Computed values

MoVS2Se2 (P-6m2), +1.5% biaxial strain in the (0001) plane | LDA | DOS near E$_{F}$ (about ±0.2 eV) 0.567 states/eV per atom | degree of spin polarisation around E$_{F}$ -7.81 % | maximum local spin moment 0.097 Bohr magnetons
Cu$_{2}$CoO$_{2}$F (P$\bar{3}$m1) | r2SCAN | net magnetic moment μ 0.7 μB per atom
Hg$_{3}$In$_{2}$S$_{6}$ (mercury indium sulfide) (P3m1), +3% uniaxial strain along [11-20], other dimensions held | rev-vdW-DF2 | total energy per atom referenced to zero strain 4.557 meV per atom | uniaxial stress (tension positive) 1.991 GPa
KAuBr2 (P-3m1) | optB88-vdW (remark: without LO-TO splitting) | top zone-centre optical mode 148 1/cm
PdPtSbBi (P3m1) | PBE | ΔH$_{f}$ -0.4 eV per atom
tetragonal BaO2 (I4/mmm), -1% biaxial strain in the (110) plane | HSE06@PBE | computed VBM–CBM gap 3.9 eV
TiAl (P-6m2) | PBE | cell parameter a 2.880 Å | length of lattice vector c 4.643 Å | density 3.728 g cm⁻³ | average distance from each atom to its closest neighbor 2.855 Å [experiment: TiAl (P4/mmm): density 3.8 g/cm³ (stoichiometric binary)]
HfSiO$_{4}$ (F$\bar{4}$3m), -1% biaxial strain in the (111) plane | LDA (remark: doubtful) | orientationally averaged effective hole mass (harmonic average) 1.954 m_e
Mg$_{4}$ZrSnO$_{8}$ (magnesium zirconium tin oxide) (P2/m) | PBEsol | volume per atom 11 A^3/atom
Ni$_{4}$SiGe$_{3}$ (Pm), +0.8% biaxial strain in the (010) plane | CHGNet 0.3.0 (machine-learned potential) | volume per atom 13 A^3/atom
ZrSiO$_{4}$ (P2) | BLYP | computed VBM–CBM gap 4.8 eV [experiment: ZrSiO4 (I41/amd): band gap 7.1 eV (estimate from synchrotron-excited luminescence spectra)]
I-AuBr, -1% biaxial strain in the (110) plane | PBE+D3(BJ) | relative change in the (110) interplanar spacing 1.906 %
chalcopyrite CuAlS$_{2}$ | PBEsol | computed VBM–CBM gap 1.7 eV [experiment: band gap 3.49 eV (chalcopyrite)]
Li3TaO4 (Pmn21), +0.5% uniaxial strain along [001] | PBEsol | total energy per atom referenced to zero strain 0.028 meV per atom | uniaxial stress (tension positive) 0.109 GPa
ZrVSe$_{4}$ (zirconium vanadium selenide) (Pc), -3.6% biaxial strain in the (001) plane | PBEsol | cell parameter a 6.010 Å | cell length b 6.093 Å | length of lattice vector c 6.760 Å | density 6.226 g cm⁻³ | average distance from each atom to its closest neighbor 2.492 Å | minimum first-shell coordination distance d$_{min}$ of Se 2.376 Å
Pd$_{6}$GeSi$_{2}$ (P$\bar{6}$2m), +1.5% uniaxial strain along [11-20] | r2SCAN | mean transverse normal strain -0.672 %
GaAl$_{2}$Sb$_{3}$ (gallium aluminum antimonide) (Cc) | PET-OMAD-S (machine-learned potential) | volume per atom 29 A^3/atom
Hg$_{3}$ZnTe$_{4}$ (mercury zinc telluride) (P$\bar{4}$m2), -1.2% biaxial strain in the (001) plane | LDA (remark: without LO-TO splitting) | top zone-centre optical mode 182 1/cm
W$_{5}$Mo$_{3}$ intermetallic (P2), at 16 GPa | WC | DOS near E$_{F}$ (about ±0.2 eV) 0.497 states/eV per atom
Ba$_{7}$CaSn$_{8}$O$_{24}$ (barium calcium tin oxide) (Pm$\bar{3}$m) | rigid-ion Morse (force field) | G$_{Hill}$ 91.05 GPa | Young's modulus (Voigt–Reuss–Hill average) 228.3 GPa | elastic stiffness constant C$_{11}$ 269.4 GPa | elastic stiffness constant C$_{12}$ 97.04 GPa | elastic stiffness constant C$_{44}$ 94.44 GPa | Hill-averaged Poisson ratio 0.254
ScGaAl2N4 (Pm), +1.6% biaxial strain in the (001) plane, other dimensions held | PBE | orientationally averaged effective hole mass (harmonic average) 3.530 m_e | total energy per atom referenced to zero strain 6.922 meV per atom | average in-plane stress (tensile positive) 5.829 GPa
Pt$_{3}$Ni$_{4}$Ge$_{3}$Si (P3m1), +1.6% biaxial strain in the (0001) plane, other dimensions held | r²SCAN+rVV10 | DOS near E$_{F}$ (about ±0.4 eV) 0.432 states/eV per atom
TaW2Mo2 (C2/m), +1.6% biaxial strain in the (001) plane | EAM (force field) | total energy per atom referenced to zero strain 11.68 meV per atom | average in-plane stress (tensile positive) 7.165 GPa
InGa$_{3}$P$_{3}$As (P3m1) | PBEsol | ΔH$_{f}$ -0.3 eV per atom
WSi3O8 (C2), +2% uniaxial strain along [001], other dimensions held | PBEsol | total energy per atom referenced to zero strain 1.369 meV per atom | uniaxial stress (tension positive) 1.760 GPa
InGa3Te4 (P3m1) | LDA (remark: doubtful: the gap is so narrow that the bands may be inverted) | orientationally averaged effective hole mass (harmonic average) 0.096 m_e
Mo2SSe2Te (P3m1), -0.75% biaxial strain in the (0001) plane | HSE06@PBE | computed E$_{g}$ (direct) 1.889 eV
Sc$_{4}$Te$_{2}$Se (R$\bar{3}$m), -1% biaxial strain in the (0001) plane | PET-OMAD-S (machine-learned potential) | total energy per atom referenced to zero strain 1.292 meV per atom | average in-plane stress (tensile positive) -1.002 GPa
Hf$_{3}$V$_{2}$N$_{5}$ (hafnium vanadium nitride) (R$\bar{3}$m), +3% uniaxial strain along [0001], other dimensions held | MACE-MPA-0 (machine-learned potential) | total energy per atom referenced to zero strain 9.956 meV per atom | uniaxial stress (tension positive) 9.494 GPa
HgZn$_{3}$S$_{4}$ (mercury zinc sulfide) (P3m1) | PBEsol | volume per atom 21 A^3/atom
CoNi$_{3}$Si$_{8}$ (cobalt nickel silicide) (Pmmm), +1% biaxial strain in the (001) plane | PET-OMAD-S (machine-learned potential) | total energy per atom referenced to zero strain 2.158 meV per atom | average in-plane stress (tensile positive) 2.650 GPa
fcc Pb | PET-OMat-S (machine-learned potential) | G$_{Hill}$ 6.07 GPa | Young's modulus (Voigt–Reuss–Hill average) 17.36 GPa | elastic stiffness constant C$_{11}$ 46.91 GPa | elastic stiffness constant C$_{12}$ 38.56 GPa | elastic stiffness constant C$_{44}$ 7.79 GPa [experiment: shear modulus 5.5 GPa (293 K), Young's modulus 16 GPa (thin rod), C11 46.6 GPa (single crystal, 293 K, ultrasonic), C12 42.31 GPa (fcc, single crystal, 296 K, adiabatic), C44 14 GPa (fcc, single crystal)]